DFT results

Task: estimate the HSE06 result for monoclinic Zn₂HfO₄ (C2/m).
Answer: cell volume per atom 13 Å³/atom

Q: What does r2SCAN+rVV10 give for tetragonal Ba₈AuBi₅ (I4̄)?
A: The cell volume per atom is 42 Å³/atom.

Q: What does r²SCAN give for triclinic MoBe₈Si₇As₁₂P₄ (P1)?
A: The cell volume per atom is 19 Å³/atom.

Task: estimate the r²SCAN result for μ-Nb₆Fe₇ (R3̄m).
Answer: cell volume per atom 14 Å³/atom

Task: estimate the r²SCAN result for tetragonal UPt₃B (P4mm).
Answer: cell volume per atom 16 Å³/atom

Task: estimate the r2SCAN+rVV10 result for tetragonal KInTe₂ (I4̄2d).
Answer: cell volume per atom 39 Å³/atom
Experiment gives KInTe2 (I4/mcm) a volume of 33.78 Å³/atom (296 K, diffraction).

Q: What does r2SCAN+rVV10 give for orthorhombic LiSbSe₂ (Pnma)?
A: The cell volume per atom is 25 Å³/atom.

Task: estimate the r²SCAN result for RbScW2O8 (P-3m1).
Answer: cell volume per atom 19 Å³/atom

Task: estimate the r²SCAN result for tetragonal LaPd₄As₂ (P4₂/mnm).
Answer: cell volume per atom 18 Å³/atom

Task: estimate the r²SCAN result for monoclinic Hg₂WO₄ (C2/c).
Answer: cell volume per atom 16 Å³/atom

Q: What does PBEsol give for rhombohedral Sc₈Ti₉WB₃₆ (R3̄m)?
A: The cell volume per atom is 9 Å³/atom.

Task: estimate the r2SCAN+rVV10 result for orthorhombic ordered GeTe₀.₂₅Se₀.₇₅ (Pmn2₁).
Answer: cell volume per atom 24 Å³/atom

Q: What does HSE06 give for defect chalcopyrite HgAl₂S₄?
A: The cell volume per atom is 23 Å³/atom.
Experimentally, HgAl2S4 (I-4) has a volume of 22.07 Å³/atom (diffraction).

Q: What does r²SCAN give for tetragonal FeNi₄Pt₄ (I4/mmm)?
A: The cell volume per atom is 13 Å³/atom.

Q: What does r²SCAN give for triclinic Ag₆Au₃Cd₂ (P1̄)?
A: The cell volume per atom is 18 Å³/atom.

Task: estimate the r²SCAN result for orthorhombic PrGeSi (Imma).
Answer: cell volume per atom 22 Å³/atom

Task: estimate the r²SCAN result for FeB2 (Pmmn).
Answer: cell volume per atom 8 Å³/atom
In the lab, FeB2 (P6/mmm) shows a volume of 8.12 Å³/atom (diffraction).

Task: estimate the r²SCAN result for orthorhombic AuAl₁₆Ti₇O₄₀ (Fmm2).
Answer: cell volume per atom 10 Å³/atom

Task: estimate the vdW-DF3-opt2 result for Ta2NbTe6 (C2/m).
Answer: cell volume per atom 26 Å³/atom

Q: What does r²SCAN give for AuScW2O8 (P2/c)?
A: The cell volume per atom is 12 Å³/atom.

Task: estimate the r²SCAN result for monoclinic AlMoO₃ (P2₁/m).
Answer: cell volume per atom 11 Å³/atom

Task: estimate the r2SCAN+U result for monoclinic Cu₁₁Mn₁₃O₃₂ (C2/m).
Answer: cell volume per atom 10 Å³/atom

Q: What does r2SCAN+rVV10 give for olivine Cd₂GeO₄?
A: The cell volume per atom is 14 Å³/atom.
Experiment gives Cd2GeO4 (Pnma) a volume of 13.54 Å³/atom (diffraction).

Task: estimate the r²SCAN result for orthorhombic Sc₄HfN₅ (Immm).
Answer: cell volume per atom 11 Å³/atom

Task: estimate the r²SCAN result for orthorhombic CaNiIn₄ (Cmcm).
Answer: cell volume per atom 22 Å³/atom
In experiments on CaNiIn4 (Cmcm), the volume is 22.13 Å³/atom (diffraction).

Q: What does PBEsol give for Ti6Ge5 (Ibam)?
A: The cell volume per atom is 16 Å³/atom.
As measured, it has a volume of 16.00 Å³/atom (diffraction).

Q: What does r2SCAN0 give for Y8Al7SbO24 (P-1)?
A: The cell volume per atom is 11 Å³/atom.

Task: estimate the r2SCAN+rVV10 result for monoclinic Sc₅HfN₅ (C2/m).
Answer: cell volume per atom 12 Å³/atom

Task: estimate the r2SCAN+rVV10 result for triclinic Lu₂B₄O₉ (P1̄).
Answer: cell volume per atom 9 Å³/atom

Task: estimate the HSE06 result for cubic In₂Ti₂O₇ (Fd3̄m).
Answer: cell volume per atom 11 Å³/atom

Q: What does r²SCAN give for AlB2-type ZrB2 (P6/mmm)?
A: The cell volume per atom is 10 Å³/atom.
Experiment gives ZrB2 (P6/mmm) a volume of 10.18 Å³/atom (diffraction).

Q: What does r²SCAN give for monoclinic Zr₁₅AlSi₁₆ (C2)?
A: The cell volume per atom is 18 Å³/atom.